Computed values

CHGNet 0.3.0 (machine-learned potential) gives Cu2In (Cmcm) (remark: without LO-TO splitting) a highest phonon wavenumber at q = 0 (without LO–TO splitting) of 195 cm^-1.
PET-OMat-S (machine-learned potential) predicts that A15 V3Ni has a cell volume per atom of 12.7 Å³/atom.
GAM predicts that fluorite-type CrO2 (Fm-3m) (remark: without LO-TO splitting) has a highest phonon wavenumber at q = 0 (without LO–TO splitting) of 530 cm^-1. Experimentally, CrO2 (P42/mnm) has a highest zone-centre phonon of 682 cm⁻¹ (polarized Raman spectroscopy).
DFT (PBEsol) predicts that WNbMo3 (R3m) has a cell volume per atom of 15.8 Å³/atom.
MACE-MPA-0 (machine-learned potential) predicts that RuCo2Ni2 (R-3m) (-0.8% equibiaxial strain in (0001)) has a total energy per atom referenced to zero strain of 2.471 meV/atom and an avg. in-plane stress (+ = tension) of -4.282 GPa.
DFT-LDA gives RbGeH3 (P21/m) a transverse wave speed cT in a polycrystalline solid of 1.617 km s⁻¹ and a Debye temperature ΘD from the average sound velocity of 210.8 K.
HSE06 hybrid DFT gives Lu2Cu2S2TeSe (Cm) a cell volume per atom of 22.9 Å³/atom.
M06-2X predicts that Ba2TiGeO6 (Fm-3m) has a calculated smallest valence-to-conduction band gap at the same k-point of 7.827 eV.
HSE06 hybrid DFT gives RbScO2 (P63/mmc) a lowest optical-branch frequency at the BZ center (negative for an imaginary mode) of 67.70 cm^-1.
G0W0+BSE predicts that AgNO3 (R-3c) has a ground-state direct-exciton binding energy of 1.944 eV, an energy of the lowest optically active exciton of 4.817 eV and a refractive index at 589 nm including excitonic effects of 1.728. Experiment gives AgNO3 (Pbca) a refractive index of 1.729 (at 589 nm).
r2SCAN meta-GGA predicts that LiCd2InSe2S2 (Fmm2) has an εs of 8.8.
DFT (PBEsol) gives TaPtZn2 (P4mm) a Debye temperature ΘD from the average sound velocity of 314.4 K.
HSE06 hybrid DFT gives CaH4O2Br2 (C2/m) a lowest optical-branch frequency at the BZ center (negative for an imaginary mode) of 35.26 cm^-1.
DFT (PBEsol) gives BiInS2 (R3m) an effective mass of electrons of 0.22 m_0.
HSE06 hybrid DFT gives AgLiAl2Se4 (I-4) a formation energy per atom of -1.01 eV per atom.
r2SCAN meta-GGA gives InAl2N3 (I-4m2) (+1.5% uniaxial strain along [110]) a ⟨ε⊥⟩ of -0.525 %.
vdW-DF3-opt1 gives SrAg2Se2 (P-3m1) a G_VRH of 18.41 GPa, a Hill-averaged Young's modulus of 49.93 GPa, a C11 of 92.25 GPa, a C12 of 43.34 GPa and a C13 of 40.33 GPa.
DFT (PBEsol) gives Sc3O (P63/mcm) a formation energy per atom of -1.53 eV per atom.
SevenNet-l3i5 (machine-learned potential) predicts that ScAlSi (I41md) has a cell volume per atom of 18.4 Å³/atom.
rVV10 predicts that LaIBr2 (Cmc21) has a bulk elastic modulus of 23 GPa.
r2SCAN meta-GGA predicts that CaPdZnGa2 (I-4m2) has an electrical resistivity at 300 K of 18.7 μΩ-cm.
WC predicts that InAlSe2 (C2/c) has a formation energy per atom of -0.70 eV per atom.
SOGGA predicts that BSi2As (I-42d) (-0.5% biaxial strain in the (100) plane) has a total energy per atom referenced to zero strain of 0.566 meV/atom and an avg. in-plane stress (+ = tension) of -1.116 GPa.
AM05 predicts that KLuO2 (P63/mmc) has a lowest optical-branch frequency at the BZ center (negative for an imaginary mode) of 39.07 cm^-1.
SevenNet-0 (machine-learned potential) predicts that ZrRh2 (P63/mmc) has a lowest optical-branch frequency at the BZ center (negative for an imaginary mode) of 29.54 cm^-1.
HISS predicts that Ti3Au (I4/mmm) has a density of states within about 0.2 eV of the Fermi energy of 0.903 states/eV per atom.
DFT (PBEsol) predicts that ZnCdCu4O6 (Pmm2) (remark: doubtful) has a cell parameter a of 3.922 Å and a lattice parameter c of 3.415 Å.
HSE06 hybrid DFT predicts that Cd2Si2PSbAs2 (C2) has a calculated smallest valence-to-conduction band gap at the same k-point of 1.282 eV.
r2SCAN meta-GGA predicts that SrNaN (Cmcm) has a formation energy per atom of 0.01 eV per atom.
HSE06 hybrid DFT predicts that Sr2Fe2OS2Cl2 (I4/mmm) (-2% axial strain in the [001] direction) has a cell volume per atom of 19.4 Å³/atom.
HSE06 hybrid DFT predicts that Ba6CoNi2Ge3 (Cm) (remark: doubtful) has a formation energy per atom of -0.38 eV per atom.
r2SCAN+rVV10 predicts that VS2 (P63mc) (remark: not the ground state; doubtful; without LO-TO splitting) has a highest phonon wavenumber at q = 0 (without LO–TO splitting) of 453 cm^-1. Experimentally, VS2 (P-3m1) has a highest zone-centre phonon of 390 cm⁻¹ (powder, 5 K, far-infrared absorption in a CsI pellet).